DFT results

tantalum carbide (space group P63/mmc, hexagonal), B4-type starting model; r2SCAN meta-GGA; ρ 12.24 g/cm³; average nearest-neighbor distance 2.140 Å; unit-cell parameter a 3.706 Å; unit cell dimension c 4.401 Å; shortest Ta nearest-neighbor distance 2.140 Å [observed: TaC (Fm-3m): density 14.3 g/cm³ (298 K)]
SrCuF6 (space group R-3m); DFT (PBEsol); ρ 4.467 g/cm³; average nearest-neighbor distance 1.941 Å; unit-cell parameter a 7.196 Å; unit cell dimension c 6.594 Å; average of the 10 shortest interatomic distances from the Sr site 2.642 Å
Cd4HgZnTe6 (space group P3m1, trigonal); DFT (PBEsol); ρ 6.218 g/cm³; average nearest-neighbor distance 2.760 Å; unit-cell parameter a 4.522 Å; unit cell dimension c 22.34 Å; average of the 4 shortest interatomic distances from the Te site 2.778 Å
Fe2BC (space group P-6m2, hexagonal); DFT (PBEsol); ρ 7.145 g/cm³; average nearest-neighbor distance 1.978 Å; unit-cell parameter a 2.663 Å; unit cell dimension c 20.36 Å; average of the 6 shortest interatomic distances from the Fe site 1.996 Å
Ni7Cd (space group Fm-3m); DFT (PBEsol); ρ 9.538 g/cm³; average nearest-neighbor distance 2.525 Å; unit-cell parameter a 7.143 Å; average of the 12 shortest interatomic distances from the Cd site 2.525 Å
zirconium molybdate (space group P-3m1, trigonal), at 6 GPa; rev-vdW-DF2; ρ 4.918 g/cm³; average nearest-neighbor distance 1.792 Å; shortest Mo nearest-neighbour distance 1.726 Å; distance from Mo to its farthest first-shell neighbor 1.791 Å; ΔV/V -22.24 % [observed: ZrMo2O8 (monoclinic, C2/c) at ambient pressure: density 4.771 g/cm³ (powder, X-ray density, X-ray diffraction)]
CaGa2 (space group R-3m, rhombohedral); r2SCAN meta-GGA; ρ 4.048 g/cm³; average nearest-neighbor distance 2.794 Å; unit-cell parameter a 3.813 Å; unit cell dimension c 17.55 Å; average of the 7 shortest interatomic distances from the Ga site 2.984 Å
Sn2H2Cl4 (space group P21/c); r2SCAN+D3(BJ); ρ 3.135 g/cm³; average nearest-neighbor distance 2.021 Å; unit-cell parameter a 7.565 Å; b lattice parameter 6.225 Å; unit cell dimension c 8.957 Å; lattice parameter β (conventional cell) 106.7 deg
full-Heusler MnFe2Si, (001) in-plane biaxial strain of -2%; DFT (PBEsol); ρ 7.739 g/cm³; average nearest-neighbor distance 2.387 Å; shortest Mn nearest-neighbour distance 2.387 Å; distance from Mn to its farthest first-shell neighbor 2.387 Å; lattice strain perpendicular to the (001) planes 3.376 %
silver indium telluride (space group P-4m2, tetragonal); r2SCAN meta-GGA; ρ 5.833 g/cm³; average nearest-neighbor distance 2.794 Å [observed: AgInTe2 (chalcopyrite, I-42d): density 6.08 g/cm³]
AcAuTeO6 (space group P312, trigonal); r2SCAN meta-GGA; ρ 7.853 g/cm³; average nearest-neighbor distance 2.028 Å; unit-cell parameter a 5.484 Å; unit cell dimension c 5.259 Å; average of the 6 shortest interatomic distances from the Au site 2.200 Å
CsNa2Au3Sb2 (space group R-3m, rhombohedral); HSE06 hybrid DFT; ρ 7.226 g/cm³; average nearest-neighbor distance 3.002 Å; unit-cell parameter a 6.076 Å; unit cell dimension c 21.85 Å; average of the 14 shortest interatomic distances from the Na site 3.601 Å
HfAl12 (space group Fm-3m, cubic); r2SCAN meta-GGA; ρ 2.635 g/cm³; average nearest-neighbor distance 2.575 Å; unit-cell parameter a 10.82 Å; average of the 5 shortest interatomic distances from the Al site 2.569 Å
C3HClTe3 (space group P21/c, monoclinic); r2SCAN+D3(BJ); ρ 4.112 g/cm³; average nearest-neighbor distance 1.680 Å; unit-cell parameter a 4.374 Å; b lattice parameter 11.29 Å; unit cell dimension c 14.97 Å; lattice parameter β (conventional cell) 95.72 deg
As4N6O (space group Pnnm, orthorhombic); HSE06 hybrid DFT; ρ 3.784 g/cm³; average nearest-neighbor distance 1.730 Å; unit-cell parameter a 6.401 Å; b lattice parameter 7.399 Å; unit cell dimension c 7.407 Å; average of the 4 shortest interatomic distances from the As site 1.757 Å
Au3Cu (space group I4/mmm, tetragonal); r2SCAN meta-GGA; ρ 16.79 g/cm³; average nearest-neighbor distance 2.833 Å; unit-cell parameter a 4.006 Å; unit cell dimension c 8.066 Å; average of the 12 shortest interatomic distances from the Cu site 2.839 Å
Hf2WS2Se4 (space group P3m1, trigonal); r2SCAN+D3(BJ); ρ 7.384 g/cm³; average nearest-neighbor distance 2.586 Å; unit-cell parameter a 3.478 Å; unit cell dimension c 19.77 Å; average of the 6 shortest interatomic distances from the Hf site 2.634 Å
HgSnSTe (space group P4/mmm, tetragonal); r2SCAN meta-GGA; ρ 7.424 g/cm³; average nearest-neighbor distance 2.845 Å; unit-cell parameter a 4.339 Å; unit cell dimension c 5.689 Å; average of the 6 shortest interatomic distances from the Hg site 2.994 Å
PbSb2O6-type strontium metaantimonate (space group P-31m, trigonal); DFT (PBEsol); ρ 5.412 g/cm³; average nearest-neighbor distance 2.066 Å; unit-cell parameter a 5.304 Å; unit cell dimension c 5.378 Å; average of the 6 shortest interatomic distances from the Sr site 2.540 Å [observed: a = 5.272, c = 5.366 Å (294 K, diffraction)]
zinc-blende GaN (space group F-43m), -2.4% uniaxial strain along [110]; DFT (PBEsol); ρ 6.186 g/cm³; average nearest-neighbor distance 1.936 Å; shortest N nearest-neighbour distance 1.936 Å; distance from N to its farthest first-shell neighbor 1.945 Å; average transverse strain 0.606 % [observed: unstrained GaN (zincblende, F-43m): density 6.095 g/cm³]
InSbSe4 (space group P1, triclinic); rVV10; ρ 5.582 g/cm³; average nearest-neighbor distance 2.647 Å; unit-cell parameter a 8.706 Å; b lattice parameter 9.271 Å; unit cell dimension c 9.677 Å
Ti6Sb2O (space group C2/m); r2SCAN meta-GGA; ρ 6.135 g/cm³; average nearest-neighbor distance 2.407 Å; unit-cell parameter a 10.54 Å; b lattice parameter 3.418 Å; unit cell dimension c 8.217 Å; lattice parameter β (conventional cell) 90.44 deg
SrCaIr3Rh (space group R-3m, rhombohedral), R-3m-type order, 75% pairs of dissimilar atoms; r2SCAN meta-GGA; ρ 12.11 g/cm³; average nearest-neighbor distance 2.833 Å; unit-cell parameter a 5.343 Å; unit cell dimension c 26.87 Å
ZnCu7 (space group Fm-3m); DFT (PBEsol); ρ 9.143 g/cm³; average nearest-neighbor distance 2.540 Å; unit-cell parameter a 7.183 Å; average of the 12 shortest interatomic distances from the Zn site 2.540 Å